Computed values

Rh3Ni3Cu (Cm), on the lattice of Co3Ni3Cu by HSE12s -> theoretical energy gap 0.00 eV
hexagonal Laves phase Mn₂Co₃Ge (P6₃/mmc), -1% (112̄0) biaxial strain by r²SCAN -> theoretical energy gap 0.00 eV
Pb₃V₂O₇ (I4/mmm) by HSE06 -> theoretical energy gap 0.00 eV
Ta₂TiSi₂C₅ (P3m1), at 5 GPa by HSE06 -> theoretical energy gap 0.00 eV
RuMo₄Ni (P3m1), at 2.5 GPa by SOGGA -> theoretical energy gap 0.00 eV
C₅H₈Te₃ (C2/c) by rVV10 -> theoretical energy gap 0.80 eV
In4Ga2Se5S (P3m1), +1.2% uniaxial strain along [1-100] by rev-vdW-DF2 (remark: doubtful: the gap is so narrow that the bands may be crossed or inverted) -> theoretical energy gap 0.14 eV
Sb2O3 (P-421c) by MS2 -> theoretical energy gap 2.15 eV; vs experiment: Sb2O3 (Fd-3m): optical gap = 4.0 eV (roughly, for indirect transitions, at an unstated temperature, by optical measurements)
Sn₄TiS₄Se₆ (P3m1) by HSE06+D3 -> theoretical energy gap 1.11 eV
HgAl₂O₄ (P4̄2m) by B3PW91 -> theoretical energy gap 3.34 eV
rhombohedral Al₄C₃, applied [0001]–[112̄0] shear of +3.38% by r²SCAN -> theoretical energy gap 1.62 eV; vs experiment: unstrained Al4C3 (R-3m): band gap = 2.3 eV (single crystal, optical absorption)
Ba₅Ga₅Sn (P6̄m2) by HSE06 -> theoretical energy gap 0.00 eV
NaInHfF6 (P312) by LC-ωPBE (remark: doubtful: the run may have ended in a false, metastable or unconverged electronic or spin state) -> theoretical energy gap 11.23 eV
NaNbWO₆ (P4̄2₁m), (001) in-plane biaxial strain of +1%, no out-of-plane cell relaxation by GLLB-SC -> theoretical energy gap 4.69 eV
Pt₃Se₄Te₂ (Cm), at 6 GPa by HSE06+D3(BJ) -> theoretical energy gap 0.00 eV
Ag₃Sn (P6₃/mmc), -1.6% (101̄0) biaxial strain by GGA-PBEsol -> theoretical energy gap 0.00 eV; vs experiment: unstrained Ag3Sn (Pmmn): band gap = 0 eV (a metal, no gap)